Within r²SCAN, In₄Sn₄SbAs₃ [P4̄3m] is found to have a V/N of 29.5 Å3/atom. Within HSE, Rb₂CuNiCl₆ [P3̄m1] (-1% biaxial strain in the (0001) plane) is found to have a magnetization M of 0.30 μB per atom. Pt₁₀FeNi [P2/m] was studied in mBEEF (remark: not the ground state), where its magnetization M equals 0.54 μB per atom. Within SCAN+rVV10, dinickel germanide (Ni₂Ge) [P6̄2m] (on the lattice of Pt2Ge) is found to have a density of states N(E) averaged over approximately E_F ± 0.2 eV of 0.437 states/eV per atom. Within rVV10, C₂N₂S [Pbca] is found to have a conduction-band effective mass of 1.69 m_e. SrMoWS₆ [C2/m] was studied in GGA-PBEsol, where its formation energy equals -0.84 eV/atom. L12 Ag₃In (+2.4% uniaxial strain along [111]) was studied in PET-OMat-S (machine-learned potential), where its V/N equals 19.2 Å3/atom. In experiments on unstrained Ag3In (Pm-3m), the volume is 17.79 Å³/atom (diffraction). Cd4ZnSe3STe [C2] (C2 order with 50% unlike pairs) was studied in GGA-PBEsol (remark: doubtful: it relaxed to a cell whose proportions differ from the given one's by over 8%), where its V/N equals 27.4 Å3/atom.